Task: estimate the HSEsol result for neutral antisite molybdenum on the selenium sublattice (site 4 of 4) in rhombohedral ordered W$_{0.5}$Mo$_{0.5}$Se$_2$ (R3m) (24-atom cell).
Answer: calculated largest energy gap near the Fermi level 0.900 eV, calculated highest occupied to lowest unoccupied eigenvalue gap 0.900 eV, net spin magnetic moment per cell 2 Bohr magnetons and largest atomic spin magnetic moment 2.025 Bohr magnetons
As measured, W0.5Mo0.5Se2 (monolayer, P63/mmc) has an optical gap of 1.57 eV (monolayer, 300 K, photoluminescence).

Q: What does TM give for Ni3V2O8 (Cmce)?
A: The calculated largest energy gap near the Fermi level is 1.268 eV and the calculated highest occupied to lowest unoccupied eigenvalue gap is 1.268 eV.
When it is measured, the band gap is 2.35 eV (Kagome staircase, commensurate antiferromagnetic state, single crystal, 1.6 K, optical absorption).